Within SCAN, ScAlN₂ in P4/nmm (remark: doubtful: it includes the strain energy of another functional's geometry) is found to have a formation enthalpy of -1.76 eV atom⁻¹.

Within PET-OMAD-S (machine-learned potential), Ba₃Sr in Fm-3m is found to have a formation enthalpy of 0.00 eV atom⁻¹.

Within PBEsol, Hf₃AlB₈ in P6/mmm is found to have a formation enthalpy of -0.78 eV atom⁻¹.

Within PBEsol, TaVN₂ in Pmm2 is found to have a formation enthalpy of -1.30 eV atom⁻¹.

NbTaW₂ in Cmm2 was studied in rev-vdW-DF2, where its formation enthalpy equals -0.04 eV atom⁻¹.

delafossite CuGaO₂ was studied in vdW-DF-cx, where its formation enthalpy equals -1.42 eV atom⁻¹.

Within PET-OMat-S (machine-learned potential), B₂AlPSb₂ in I-4m2 is found to have a formation enthalpy of 0.28 eV atom⁻¹.

Within PBE, LaAl₂As₂ in P-3m1 (remark: doubtful: it includes the strain energy of another functional's geometry) is found to have a formation enthalpy of -0.56 eV atom⁻¹.

Co2P in Fm-3m was studied in r²SCAN, where its formation enthalpy equals -0.48 eV atom⁻¹. Experiment gives Co2P (Pnma) a formation enthalpy of -44.8 kcal/mol (298 K).

Within r²SCAN, Ti3MoAl2N2 in P3m1 is found to have a formation enthalpy of -1.05 eV atom⁻¹.

D022 TiAl₃ was studied in PBEsol, where its formation enthalpy equals -0.41 eV atom⁻¹. Experiment gives TiAl3 (I4/mmm) a formation enthalpy of -0.369 eV/atom.

SrZn₂Sb₂ in P-3m1 was studied in PBEsol, where its formation enthalpy equals -0.47 eV atom⁻¹.

Within PET-OMat-S (machine-learned potential), Li₂CuPb in F-43m is found to have a formation enthalpy of -0.21 eV atom⁻¹.

TaNbB₂ in P-6m2 was studied in r²SCAN, where its formation enthalpy equals -0.19 eV atom⁻¹.

VSi₃ in I4/mmm was studied in PET-OMat-S (machine-learned potential), where its formation enthalpy equals 0.11 eV atom⁻¹.

Within PW91, cubic perovskite CsCaBr3 in Pm-3m is found to have a formation enthalpy of -2.25 eV atom⁻¹.

Within PBE, AgInSn in R3m is found to have a formation enthalpy of 0.06 eV atom⁻¹.

PdIn in Pm-3m was studied in PBE, where its formation enthalpy equals -0.48 eV atom⁻¹. In experiments on PdIn (Pm-3m), the formation enthalpy is -122.8 kJ/mol, or -0.6364 eV/atom (powder, 320 K, liquid-tin solution calorimetry).

Within SevenNet-l3i5 (machine-learned potential), Hf₂ZrTiN₄ in I-4m2 is found to have a formation enthalpy of -1.75 eV atom⁻¹.

InGaAsP₃ in P3m1 was studied in PBEsol, where its formation enthalpy equals -0.03 eV atom⁻¹.

Within PBEsol, CdS in P6₃/mmc is found to have a formation enthalpy of -0.49 eV atom⁻¹. In experiments on CdS (P63mc), the formation enthalpy is -161.9 kJ/mol (single crystal, 298 K).

Co₄HfZrSi₄ in Cmmm was studied in vdW-DF-cx (remark: doubtful: it includes the strain energy of another functional's geometry), where its formation enthalpy equals -0.81 eV atom⁻¹.

Within PW91, TaMo in Pm-3m is found to have a formation enthalpy of -0.18 eV atom⁻¹.

In₂AlN₃ in P-3m1 was studied in PBEsol, where its formation enthalpy equals -0.26 eV atom⁻¹.